Computed values

GW (G0W0@r2SCAN) run on ordered CdSe₀.₅Te₀.₅ [Pmc2₁] finished: calculated largest eigenvalue gap in the neighborhood of the Fermi level = 1.266 eV, calculated energy separation between the highest filled and lowest empty states = 1.266 eV
DD-RSH-CAM run on Ga₃P₂As [Cc], neutral As_P (site 1 of 2), 36-atom cell finished: calculated largest eigenvalue gap in the neighborhood of the Fermi level = 2.157 eV, calculated energy separation between the highest filled and lowest empty states = 2.157 eV
HSE run on Ca₂CoCuN₂ [Pmmm], Ni_Co, 1 in 4 finished: calculated largest eigenvalue gap in the neighborhood of the Fermi level = 0.403 eV, calculated energy separation between the highest filled and lowest empty states = 0.000 eV, total spin magnetic moment of the cell = 1 μB, maximum spin magnetic moment on a single atom = 1.730 μB
TPSSh run on LaSe2 [C2/m] finished: calculated largest eigenvalue gap in the neighborhood of the Fermi level = 1.473 eV, calculated energy separation between the highest filled and lowest empty states = 1.473 eV [experiment: LaSe2 (P21/c): band gap = 1.06 eV (film, optical transmission)]